| crystal | space group | expt. | functional | result |
|---|---|---|---|---|
| Pd₁₄AgSn | P4/mmm, no. 123 | - | DFT (r2SCAN) | resistivity × MFP, worst axis 11.6 ×10⁻¹⁶ Ω m² |
| Li4GdTcO6 | C2 | - | DFT (r2SCAN) | net magnetic moment μ 0.00 μB/atom |
| cubic BaSnO3 | Pm-3m | smallest direct gap = 3.1 eV (cubic perovskite, single crystal, optical transmission) | DFT (r2SCAN) | calculated lowest direct energy gap with spin–orbit effects 2.00 eV |
| MgTe | P63/mmc | MgTe (zincblende, F-43m): band gap = 3.4 eV (direct, low temperature) | hybrid DFT (HSE06) | calculated E_gap 1.56 eV |
| Sc₂Hf₂Sn₂N | I4/mmm, no. 139 | - | DFT (r2SCAN) | free-carrier plasma frequency 2.83 eV; rms Fermi velocity ⟨v_F²⟩^(1/2) 3.07 ×10⁵ m/s; ρ·λ 20.5 ×10⁻¹⁶ Ω m²; lowest free-carrier plasma energy 2.68 eV; maximum Drude plasma frequency 2.90 eV; ρ × λ (best axis) 19.4 ×10⁻¹⁶ Ω m² |
| Ca₃HfPt₄ | P4/mmm, no. 123 | - | DFT (r2SCAN) | enthalpy of formation -1.00 eV/atom |
| Zr₂S | Pnnm, no. 58 | - | DFT (r2SCAN) | B_0 136 GPa |
| CuAu4Zn5 | P4/mmm | - | DFT (r2SCAN) | elastic shear modulus 23.8 GPa; Young's modulus (Y) 67.5 GPa; Poisson's ratio ν 0.42; crystallographic density D_x 13 g/cm^3; bulk modulus of elasticity 135 GPa; universal anisotropic index 14 |
| EuSbO₂Br | Cmcm, no. 63 | - | DFT (r2SCAN) | mean Bader effective charge Q_B of Eu 1.60 e; mean Bader effective charge Q_B of Sb 1.87 e; mean Bader effective charge Q_B of O -1.34 e; mean Bader effective charge Q_B of Br -0.79 e |
| TlCdScF₆ | Imma, no. 74 | - | DFT (r2SCAN) | effective hole mass parallel to a 4.9 m_0; m_h* along b 16 m_0; m_h* along c 20 m_0 |
| Ti₂RhIr₅ | Pbam, no. 55 | - | DFT (r2SCAN) | L* 83; CIE 1976 a* coordinate -1; b* value -4; chroma C* 4 |
| UPdPt₆ | P4/mmm, no. 123 | - | DFT (r2SCAN) | net magnetic moment μ 0.00 μB/atom |
| ZnNiMoO(PO4)2 | Pnma | - | r²SCAN+U | per-atom electron population of the occupied Zn(3d) states 10; barycentre of the filled part of the Zn 3d band referenced to the valence band edge E_v -6.59 eV; per-atom electron population of the occupied Ni(3d) states 8.2; barycentre of the filled part of the Ni 3d band referenced to the valence band edge E_v -3.63 eV; per-atom electron population of the occupied Mo(4d) states 3.7; barycentre of the filled part of the Mo 4d band referenced to the valence band edge E_v -4.21 eV |
| Pa₂GeS₆ | Pnnm, no. 58 | - | r²SCAN+rVV10 | E above hull 93 meV atom⁻¹; energy of cohesion 5.38 eV/atom; crystallographic density D_x 5.28 g/cm^3; DFT+SOC formation energy -1.368 eV/atom |
| Li₂BiPuO₆ | R3̄, no. 148 | - | DFT (r2SCAN) | in-plane (ab) hole effective mass 5.0 m_0; m_h* along c 1.7 m_0 |
| Cs3HF2 | I4/mmm | - | r²SCAN+rVV10 | per-atom electron population of the occupied Cs(5p) states 5.9; barycentre of the filled part of the Cs 5p band referenced to the valence band edge E_v -8.34 eV; per-atom electron population of the occupied H(1s) states 1.6; barycentre of the filled part of the H 1s band referenced to the valence band edge E_v -0.63 eV; per-atom electron population of the occupied F(2p) states 5.8; barycentre of the filled part of the F 2p band referenced to the valence band edge E_v -3.45 eV |